Calculated properties

| formula | space group | measured | theory | remark | highest zone-center phonon frequency [cm⁻¹] |
|---|---|---|---|---|---|
| wolframite-type MgWO4 | P2/c | highest zone-centre phonon = 916.8 cm⁻¹ (wolframite, single crystal, Raman scattering) | revTPSS | without LO-TO splitting | 903 |
| cubic silver molybdate | - | highest zone-centre phonon = 872 cm⁻¹ (powder, 295 K, micro-Raman) | r2SCAN+D3 | D3 may have made this false; without LO-TO splitting | 869 |
| rhombohedral tetracesium lead hexabromide | - | Cs4PbBr6 (R-3c): highest zone-centre phonon = 126 cm⁻¹ (film, Raman spectroscopy) | revPBE+D3 | without LO-TO splitting | 118 |
| YAG (YAG) | Ia-3d | highest zone-centre phonon = 857 cm⁻¹ (garnet, powder, 300 K, Raman spectroscopy) | PET-OMat, harmonic, on a structure that the potential relaxed and DFT didn't | without LO-TO splitting | 831 |
| NaCl-type tin telluride | - | zone-centre TO phonon = 3.2 meV, or 25.8 cm⁻¹ (rock salt, 4 K) | revPBE+D3 | without LO-TO splitting | 49 |
| sphalerite zinc telluride | - | highest zone-centre phonon = 177 cm⁻¹ (zinc blende, single crystal, 300 K, off-resonance Raman) | MS2 | without LO-TO splitting | 177 |
| chalcopyrite ZnSnP2 | I-42d | - | rVV10 | without LO-TO splitting | 335 |
| CsCl-type cesium bromide | - | highest zone-centre phonon = 76.39 cm⁻¹ (measured phonon dispersion) | PET-OMat, harmonic, on a structure that the potential relaxed and DFT didn't | without LO-TO splitting | 55 |
| cubic zirconia | - | ZrO2 (monoclinic, P21/c): highest zone-centre phonon = 753 cm⁻¹ (powder, Raman spectroscopy) | revPBE+D3 | without LO-TO splitting | 567 |
| monoclinic potassium hexafluoroyttrate | - | - | r2SCAN, harmonic | without LO-TO splitting | 464 |
| indium monotelluride | Fm-3m | - | PBE+D3 | without LO-TO splitting | 91 |
| Ti2InC | P63/mmc | - | AM05 | without LO-TO splitting | 653 |